When LaBi$_2$Te$_4$I (P3m1) is calculated with HSE06 with spin-orbit coupling, the single-axis share of the spin texture at the conduction band minimum in HSE06 is 50 %, the CB-edge spin splitting Δ$_c$ from HSE06 is 315 meV, the energy gap E$_g$ from the HSE06 hybrid functional with spin–orbit interaction is 0.23 eV, the single-axis spin fraction at the valence band edge in HSE06 is 50 %, the VB-edge spin splitting Δ$_v$ from HSE06 is 161 meV and the VBM k-linear spin-splitting strength (HSE06+SOC) is 2.03 eV Å.
When Tl$_2$ZnO$_2$ (P3m1) is calculated with HSE06 with spin-orbit coupling, the single-axis share of the spin texture at the conduction band minimum in HSE06 is 50 %, the CB-edge spin splitting Δ$_c$ from HSE06 is 0.000 meV, the energy gap E$_g$ from the HSE06 hybrid functional with spin–orbit interaction is 0.97 eV, the VB-edge spin splitting Δ$_v$ from HSE06 is 85 meV, the linear spin-splitting coefficient at the conduction band minimum (HSE06) is 0.07 eV Å and the overall uniaxial spin fraction at the conduction band minimum in HSE06 is 50 %.
We ran HSE06 with spin-orbit coupling on CsPbF$_3$ (Amm2) and found that its single-axis share of the spin texture at the conduction band minimum in HSE06 is 91 %, its CB-edge spin splitting Δ$_c$ from HSE06 is 387 meV, its energy gap E$_g$ from the HSE06 hybrid functional with spin–orbit interaction is 3.47 eV, its single-axis spin fraction at the valence band edge in HSE06 is 54 %, its VB-edge spin splitting Δ$_v$ from HSE06 is 42 meV and its VBM k-linear spin-splitting strength (HSE06+SOC) is 0.52 eV Å.
We ran HSE06 with spin-orbit coupling on Hg$_3$O(NO$_3$)N (P3m1) and found that its single-axis share of the spin texture at the conduction band minimum in HSE06 is 50 %, its CB-edge spin splitting Δ$_c$ from HSE06 is 0.000 meV, its energy gap E$_g$ from the HSE06 hybrid functional with spin–orbit interaction is 2.53 eV, its VB-edge spin splitting Δ$_v$ from HSE06 is 7 meV, its linear spin-splitting coefficient at the conduction band minimum (HSE06) is 0.14 eV Å and its overall uniaxial spin fraction at the conduction band minimum in HSE06 is 50 %.
We ran HSE06 with spin-orbit coupling on BiBO$_3$ (Cc) and found that its single-axis share of the spin texture at the conduction band minimum in HSE06 is 89 %, its CB-edge spin splitting Δ$_c$ from HSE06 is 144 meV, its energy gap E$_g$ from the HSE06 hybrid functional with spin–orbit interaction is 3.85 eV, its single-axis spin fraction at the valence band edge in HSE06 is 51 %, its VB-edge spin splitting Δ$_v$ from HSE06 is 93 meV and its VBM k-linear spin-splitting strength (HSE06+SOC) is 0.34 eV Å.
We ran HSE06 with spin-orbit coupling on BiZn(OH)Te$_2$·5H$_2$O (Cm) and found that its single-axis share of the spin texture at the conduction band minimum in HSE06 is 79 %, its CB-edge spin splitting Δ$_c$ from HSE06 is 193 meV, its energy gap E$_g$ from the HSE06 hybrid functional with spin–orbit interaction is 0.87 eV, its VB-edge spin splitting Δ$_v$ from HSE06 is 129 meV, its linear spin-splitting coefficient at the conduction band minimum (HSE06) is 2.12 eV Å and its overall uniaxial spin fraction at the conduction band minimum in HSE06 is 79 %.
We ran HSE06 with spin-orbit coupling on PbAl$_9$P$_9$Te$_2$S$_{36}$ (P1) and found that its single-axis share of the spin texture at the conduction band minimum in HSE06 is 63 %, its CB-edge spin splitting Δ$_c$ from HSE06 is 304 meV, its energy gap E$_g$ from the HSE06 hybrid functional with spin–orbit interaction is 1.02 eV, its single-axis spin fraction at the valence band edge in HSE06 is 99 %, its VB-edge spin splitting Δ$_v$ from HSE06 is 20 meV and its VBM k-linear spin-splitting strength (HSE06+SOC) is 0.48 eV Å.
We ran HSE06 with spin-orbit coupling on alpha-BiB$_3$O$_6$ (C2) and found that its single-axis share of the spin texture at the conduction band minimum in HSE06 is 63 %, its CB-edge spin splitting Δ$_c$ from HSE06 is 348 meV, its energy gap E$_g$ from the HSE06 hybrid functional with spin–orbit interaction is 4.93 eV, its VB-edge spin splitting Δ$_v$ from HSE06 is 57 meV, its linear spin-splitting coefficient at the conduction band minimum (HSE06) is 0.89 eV Å and its overall uniaxial spin fraction at the conduction band minimum in HSE06 is 61 %. As measured, it has a band gap of 4.55 eV (single crystal).
When rhombohedral BiAlO$_3$ (R3c) is calculated with HSE06 with spin-orbit coupling, the single-axis share of the spin texture at the conduction band minimum in HSE06 is 53 %, the CB-edge spin splitting Δ$_c$ from HSE06 is 39 meV, the energy gap E$_g$ from the HSE06 hybrid functional with spin–orbit interaction is 3.69 eV, the VB-edge spin splitting Δ$_v$ from HSE06 is 36 meV, the linear spin-splitting coefficient at the conduction band minimum (HSE06) is 0.53 eV Å and the overall uniaxial spin fraction at the conduction band minimum in HSE06 is 46 %.